Simulation summary

CuRh3 in P-6m2 by DFT (r2SCAN) -> lattice constant a 2.675 Å, lattice constant c 8.610 Å, density 11.59 g/cm³, mean distance to the nearest neighbour 2.636 Å, shortest distance between two atoms 2.624 Å
GaRh2V in P4/mmm, Ru_Rh center, substituted fraction x = 1/16 by DFT (PBEsol) -> substitution energy 0.5 eV
CoS2 in Pa-3 by hybrid DFT (HSE06) -> computed band gap 0.0 eV; vs observed: band gap 0 eV (a metal, no gap)
GaAu2Sr in P63/mmc, Cd_Au center, substituted fraction x = 1/16 by r2SCAN+SOC -> density of states within about 0.4 eV of the Fermi level 0.432 states/eV per atom
Pt3Ag7 in Pmm2 by PET-OMAD-S (machine-learned potential) (remark: without LO-TO splitting) -> top optical phonon 186 cm-1
Ga5N3As2 in C2 by hybrid DFT (HSE06) -> volume 15 Å³/atom
In3P2O8 in I-43d, Si_P center, substituted fraction x = 1/8 by DFT-LDA (remark: doubtful: it includes the strain energy of another functional's geometry) -> substitution energy 0.4 eV
(100)-oriented Mn2Sc2CSi2 surface in I4/mmm, slab thickness = 9.4 Å by DFT-LDA (remark: doubtful: it includes the strain energy of another functional's geometry) -> surface energy 1.3 J/m2
(001)-oriented RuTa11 surface in Immm, slab thickness = 13.7 Å by hybrid DFT (HSE06) -> computed band gap 0.0 eV
(100)-oriented VCsSe2 surface in C2/c, slab thickness = 10.5 Å by DFT (PBEsol) -> density of states within about 0.2 eV of the Fermi level 0.507 states/eV per atom, spin polarisation near the Fermi level -39.11 %, largest spin moment on one atom 0.634 μB
Ir3FeLa2P4 in P-4m2, Ru_Fe center, substituted fraction x = 1/4 by DFT (PBEsol) -> density of states within about 0.4 eV of the Fermi level 0.503 states/eV per atom
(110)-oriented WTa3HfC5 surface in I4mm, slab thickness = 4.5 Å by HSE12s -> computed band gap 0.0 eV